First-principles data

Crystal & Symmetry & System & Theory & Remark & Result & experiment \\
\hline
TaW2Ru & No. 216 & - & LAK & - & mean atomic volume 16.3 A^3/atom & - \\
BeAg2GeS4 & I-4 & +3.38% shear strain between [110] and [001] & r2SCAN0+SOC & - & calculated energy band gap 3.61 eV & - \\
double perovskite Ba2LuSbO6 & - & - & PBEsol & - & calculated minimum vertical band gap 3.539 eV & - \\
ordered BaCaSi0.5Ge0.5Te4 & No. 6 & - & MACE-MPA-0 (machine-learned potential) & - & mean atomic volume 36.0 A^3/atom & - \\
ordered Cd0.8Mg0.2S0.8Se0.2 & No. 160 & (11-20) in-plane biaxial strain of +1.6% & r2SCAN & - & minimum optical phonon frequency ω_min at the Γ point (imaginary modes negative) 28.88 cm^-1 & - \\
CuPS4 & No. 2 & - & rVV10 & - & heat of formation -0.25 eV atom⁻¹ & - \\
ordered Hf1.5Zr0.5VN3 & No. 187 & - & PBEsol & - & ρ(300 K) 76.5 μΩ cm & - \\
Sc2Se3 & No. 167 & - & PET-MAD-S 1.6 (machine-learned potential) & without LO-TO splitting & highest optical phonon frequency at Γ 299 cm^-1 & - \\
ordered Ga0.25Al0.75As0.25Sb0.75 & No. 160 & +3% [1-100] uniaxial strain & PBEsol & without LO-TO splitting & highest optical phonon frequency at Γ 346 cm^-1 & - \\
Ta2Nb2CN & P3m1 & -2% biaxial strain in the (11-20) plane & PET-OMat-S (machine-learned potential) & - & minimum optical phonon frequency ω_min at the Γ point (imaginary modes negative) 54.95 cm^-1 & - \\
Ga4P3As & P3m1 & - & SevenNet-l3i5+D3(BJ) (machine-learned potential) & - & heat of formation -0.37 eV atom⁻¹ & - \\
YCuMg5 & No. 123 & - & PBEsol & - & mean atomic volume 22.4 A^3/atom & - \\
GeTe & Cmc21 & on the lattice of SiTe & SCAN+rVV10 & - & mean density of states in a window of roughly ±0.2 eV centred on E_F 0.184 states/eV per atom; average band velocity magnitude at E_F 3.475 10⁵ m/s & - \\
CsSbN & No. 12 & - & r2SCAN & - & lattice parameter a 9.051 Å; unit cell dimension b 5.224 Å; unit-cell parameter c 9.644 Å; theoretical density 4.049 g/cm³; mean nearest-neighbor separation 2.481 Å; average bond length from Sb to its 3 closest atoms 3.017 Å & - \\
ordered HgSi0.75Ge0.25Te & No. 156 & - & rVV10 & - & S-wave velocity of the polycrystalline material 1.097 km s⁻¹; θ_D from the mean sound velocity 118.4 K & - \\
NaLi2Zr3Rh3Sn3 & No. 44 & - & LAK & doubtful & electron effective mass 2.24 mₑ & - \\
Rb3MoO3F3 & R3 & - & PBEsol & - & electron effective mass 2.66 mₑ & - \\
In2BBi3 & No. 8 & - & PBEsol & - & minimum optical phonon frequency ω_min at the Γ point (imaginary modes negative) -27.54 cm^-1 & - \\
ordered In0.2Al0.8As0.4Sb0.6 & No. 8 & - & HSE06 & - & calculated energy band gap 1.47 eV & - \\
MgAu2Sn & No. 123 & - & BEEF-vdW & - & heat of formation -0.27 eV atom⁻¹ & - \\
BeHg3Te4 & No. 215 & - & PBEsol & without LO-TO splitting & highest optical phonon frequency at Γ 403 cm^-1 & - \\
Nb4B2SnSe & No. 187 & - & HSE06 & - & minimum optical phonon frequency ω_min at the Γ point (imaginary modes negative) 92.81 cm^-1 & - \\
La2Cu2I & P-6m2 & - & HISS & - & calculated energy band gap 0.00 eV & - \\
ordered AlSb0.6As0.4 & No. 8 & +2.25% biaxial (001) strain at constant perpendicular cell length & HSE06 & - & calculated minimum vertical band gap 1.787 eV; energy difference ΔE with respect to the unstrained lattice 11.90 meV per atom; half-trace of the in-plane stress tensor (compression negative) 3.035 GPa & - \\
LiCaAs & No. 194 & - & PET-OMat-S (machine-learned potential) & - & heat of formation -1.03 eV atom⁻¹ & - \\
ordered Sn0.25Si0.75 & No. 164 & in the GeSi3 lattice & LDA & - & minimum optical phonon frequency ω_min at the Γ point (imaginary modes negative) 36.46 cm^-1 & - \\
AlB2-type TiB2 & No. 191 & - & r2SCAN & doubtful: two programs disagree under PBEsol & phonon-limited basal-plane resistivity at 300 K 6.286 μΩ cm; c-axis resistivity due to electron-phonon scattering at 300 K 7.932 μΩ cm & resistivity = 6.6 μΩ cm (single crystal, 298 K, four-point ac impedance), resistivity = 6.5 μΩ cm (single crystal, along c, 293 K) \\
Co2RhAl & No. 123 & - & PBEsol & - & mean density of states in a window of roughly ±0.2 eV centred on E_F 1.456 states/eV per atom; average band velocity magnitude at E_F 1.942 10⁵ m/s; DOS spin polarization near E_F -63.83 %; highest spin moment of any atom 1.627 μ_B & - \\
ZnY4Se7 & No. 8 & - & GW (G₀W₀@PBEsol) & - & calculated minimum vertical band gap 1.864 eV & - \\
Al3P2As & I-4m2 & at 2 GPa & DD-RSH-CAM & - & calculated minimum vertical band gap 2.667 eV & - \\
ScZrInGa & P4mm & - & PBEsol & - & mean density of states in a window of roughly ±0.2 eV centred on E_F 0.936 states/eV per atom; G_Hill 48.63 GPa; aggregate Young's modulus Y (VRH) 124.2 GPa; elastic stiffness coefficient c11 144.4 GPa; elastic stiffness coefficient c12 56.47 GPa; elastic stiffness coefficient c13 73.24 GPa & - \\
ordered Hf0.5Ti0.5NiGe2 & No. 99 & - & r2SCAN+rVV10 & doubtful: the cells may be in different spin or electronic states, so their differences needn't come from the stated change & mean density of states in a window of roughly ±0.2 eV centred on E_F 0.659 states/eV per atom & - \\